Simulation summary

r2SCAN+U predicts that CrGeO<sub>5</sub>Y (Pbam) has a calculated smallest direct band-gap energy E<sub>g</sub>,dir of 3.50 eV. Measurements on MnGa2S4 (I-4) find a band gap of 3.47 eV (single crystal, in the basal plane, spectroscopic ellipsometry) and a band gap of 3.75 eV (single crystal, along c, spectroscopic ellipsometry). HSE06 hybrid DFT predicts that MnGa2S4 (I-4) has a calculated smallest direct band-gap energy E<sub>g</sub>,dir of 3.52 eV and a calculated fundamental gap including spin–orbit effects of 3.51 eV. r2SCAN with spin-orbit coupling, on the junction's k-mesh predicts that SnSr<sub>2</sub> (Pnma) (donors: 5, acceptors: 5, bias: 0.3) has a calculated SOC-included band gap of the junction's host crystal of 0.50 eV. a thermal average over PBEsol's bands (fitted to HSE06's, with spin-orbit coupling) gives BeMgSe<sub>2</sub> (I-42d) a hole transport effective mass m*<sub>σ</sub> from HSE06 bands of 0.885 m₀. Experiment gives In2Te4Zn (I-4) a thermal conductivity of 2.1 W/(m K) (300 K). Boltzmann equation in r2SCAN predicts that defect chalcopyrite In<sub>2</sub>Te<sub>4</sub>Zn has a relative coherence contribution to the lattice thermal conductivity at 300 K (BTE, r2SCAN) of 1.00 %, a ratio of κ<sub>L</sub> in the most conductive direction to that in the least conductive at 300 K (Boltzmann transport, r²SCAN) of 1.02, a minimum over directions of the lattice thermal conductivity κ<sub>l</sub> at 300 K from r2SCAN Boltzmann transport of 3.60 W/mK, an average phonon linewidth-to-frequency ratio at 300 K from the Boltzmann transport equation with r2SCAN of 1.00 % and a direction-averaged lattice contribution to the thermal conductivity at 300 K from Boltzmann transport theory at the r2SCAN level of 3.62 W/mK. HSE06 hybrid DFT gives AsInTeZn (Pmn2<sub>1</sub>) a cell volume per atom of 28.8 Å^3/atom. As measured, GeO2 (P42/mnm) has a band gap of 4.6 eV (rutile) and a band gap of 4.68 eV (rutile). HSE06 hybrid DFT predicts that argutite (GeO<sub>2</sub>) has a calculated smallest direct band-gap energy E<sub>g</sub>,dir of 3.74 eV and a calculated fundamental gap including spin–orbit effects of 3.74 eV. HSE06+D3 gives Al<sub>5</sub>In<sub>3</sub>O<sub>12</sub> (Ia-3d) a magnetization M of 0.00 Bohr magnetons per atom. r2SCANh gives CaHf(BO3)2 (R-3) a magnetization M of 0.00 Bohr magnetons per atom. HSE06 hybrid DFT gives Mg<sub>2</sub>N<sub>3</sub>Nb (C2/c) an aa component of the lattice thermal conductivity tensor at 300 K (phonon Boltzmann equation, DFT-HSE06) of 27.36 W/mK, a bb component of the lattice thermal conductivity tensor at 300 K (BTE with HSE06 force constants) of 13.47 W/mK, a lattice thermal conductivity along the c axis at 300 K (BTE, HSE06) of 26.91 W/mK, a κ-weighted median phonon MFP (HSE06, BTE, 300 K) of 107.8 nm, an isotropic average of κ<sub>l</sub> at 300 K in the absence of isotopic disorder (HSE06 Boltzmann transport calculation) of 20.05 W/mK and a proportion of heat-carrying phonon scattering due to 4-phonon interactions at 300 K (Peierls-Boltzmann equation, HSE06 hybrid functional) of 4.1 %. r2SCAN meta-GGA gives Ca2GdRuO6 (P21/c) a calculated band gap of 1.20 eV. harmonic phonons in HSE06 (as a correction to r2SCAN's) predicts that MoO3 (Pbcn) has a first moment of the normalized HSE06 phonon DOS of 414 1/cm, a ZPE (HSE06) of 77.0 meV/atom, a phonon ω<sub>min</sub> over cell-doubling q (HSE06, < 0 if imaginary) of 29 1/cm, a maximum phonon frequency (HSE06) of 1081 1/cm, an average O force constant calculated with the HSE06 hybrid functional of 281 N/m and an O-projected mean phonon frequency ⟨ω⟩ from HSE06 of 454 1/cm. r2SCAN meta-GGA predicts that Er2Fe3Ga (R-3m) (remark: 4f moments left out) has a maximum atomic magnetic moment μ<sub>max</sub> of 2.53 μB, a saturation magnetization of 0.00 T, an unsigned degree of spin polarisation at E<sub>F</sub> of 0.00 % and an energy of the lowest non-ferromagnetic order relative to the ferromagnetic state of -80 meV per magnetic atom. r2SCAN's bands fitted to HSE06's (with spin-orbit coupling) predicts that BaU2O7 (I41/amd) has an E<sub>CBM</sub> − E<sub>VBM</sub> of the bands used (HSE06+SOC) of 3.64 eV. Boltzmann equation in r2SCAN+U predicts that Ba<sub>2</sub>CaF<sub>14</sub>RhV<sub>2</sub> (C2/c) (remark: without scattering by spins) has a κ<sub>L</sub>,max/κ<sub>L</sub>,min (r2SCAN+U, 300 K) of 1.2, a smallest principal value of the r2SCAN+U lattice thermal conductivity tensor at 300 K of 1.15 W/mK and an average lattice thermal conductivity at 300 K from the Boltzmann transport equation with r2SCAN+U of 1.26 W/mK. HSE06 hybrid DFT gives cubic perovskite O<sub>3</sub>SiSr a calculated smallest direct band-gap energy E<sub>g</sub>,dir of 5.41 eV. a calculation of effective masses (r2SCAN on HSE06's structure, without spin-orbit coupling) gives NbO<sub>4</sub>Ta (P2<sub>1</sub>) an electron DOS mass of 1.56 m₀, a hole density-of-states effective mass of 3.38 m₀, a ⟨m<sub>h</sub>*⟩ of 3.01 m₀, a minimum interband spacing to the next-higher band over near-edge electron states of 0.00 eV, an electron effective mass in the lightest direction of 0.49 m₀ and a heaviest principal electron mass of 1.34 m₀. r2SCAN meta-GGA predicts that the (210) surface plane of Cd<sub>4</sub>HgTe<sub>5</sub> (I-4) has an E<sub>surf</sub> of 0.25 J m-2. r2SCAN, harmonic gives Rh<sub>4</sub>SnZn<sub>3</sub> (P4/mmm) a square root of the one-axis MSD of zinc atoms at 298 K calculated with the r²SCAN functional of 0.073 angstrom. Ziman's formula (on r2SCAN's electron-phonon coupling, with PBEsol's spin-orbit correction) predicts that Ta3W2Mo4 (I4/mmm) (spin-orbit: if heavy) has a temperature coefficient of the phonon-limited resistivity at 300 K of 0.375 % per K. HSE06 hybrid DFT gives SSb<sub>2</sub>Te<sub>2</sub> (R-3m) a calculated band gap of 0.46 eV. r2SCAN meta-GGA predicts that CaIn<sub>4</sub>Ir (Pmma) has a Fermi velocity (RMS average) of 7.36 10⁵ m/s, an unscreened plasma frequency along a of 2.97 eV, a b-axis plasma frequency of 4.30 eV and an ω<sub>p</sub>,c of 3.20 eV. r2SCAN+rVV10 predicts that Bi<sub>4</sub>CaS<sub>7</sub> (C2/m) has a compression modulus of 43 GPa. r2SCAN meta-GGA predicts that MgN<sub>2</sub>Ti (R-3m) has a cell volume per atom of 9.8 Å^3/atom. r2SCAN meta-GGA gives Ca<sub>2</sub>Mn<sub>3</sub>O<sub>8</sub> (C2/m) a mean free path above which phonons carry half of the heat at 300 K (Boltzmann transport, r²SCAN) of 61.0 nm and a four-phonon scattering rate of heat-carrying phonons normalized to their total rate at 300 K (Boltzmann equation, r2SCAN functional) of 2.5 %. Boltzmann equation in r2SCAN+U+rVV10 predicts that AlLiO<sub>4</sub>Ti (Imma) has a relative contribution of phonon coherences to the lattice thermal conductivity at 300 K (BTE, r2SCAN+U) of 8.14 %, a smallest principal value of the lattice thermal conductivity tensor at 300 K from the Boltzmann transport equation with r²SCAN+U of 7.58 W/mK, a ratio of maximum to minimum directional lattice thermal conductivity at 300 K from the Boltzmann transport equation with r2SCAN+U of 1.83, a mean phonon Γ/ω at 300 K (r2SCAN+U BTE) of 2.85 % and an average κ<sub>L</sub> at 300 K (r2SCAN+U+vdW) of 9.95 W/mK. HSE06 hybrid DFT gives InNOZn (Pca2<sub>1</sub>) a calculated band gap of 1.34 eV. Boltzmann equation in r2SCAN+rVV10 gives Al<sub>2</sub>S<sub>3</sub> (R-3c) a wave-like tunneling fraction of the lattice thermal conductivity at 300 K from r2SCAN with van der Waals corrections of 4.21 %, a ratio of κ<sub>L</sub> in the most conductive direction to that in the least conductive at 300 K (Boltzmann transport, r²SCAN) of 1.37, a minimum over directions of the lattice thermal conductivity κ<sub>l</sub> at 300 K from r2SCAN Boltzmann transport of 9.95 W/mK, a mean fractional phonon linewidth ⟨Γ/ω⟩ at T = 300 K from vdW-corrected r²SCAN of 1.1 % and a direction-averaged lattice contribution to the thermal conductivity at 300 K from Boltzmann transport theory at the r2SCAN level of 11.19 W/mK. strained cells' stresses (r2SCAN) gives ZrSnO3 (R-3) a longitudinal elastic constant supplied to AMSET of 56 GPa. r2SCAN+rVV10 gives the (101) surface plane of chalcopyrite P<sub>2</sub>SiZn an E<sub>surf</sub> of 1.21 J m-2. r2SCAN meta-GGA predicts that the (101) surface plane of NiRe (P4/mmm) has an E<sub>surf</sub> of 2.55 J m-2. r2SCAN meta-GGA gives half-Heusler CoGeNb a magnetization M of 0.00 Bohr magnetons per atom.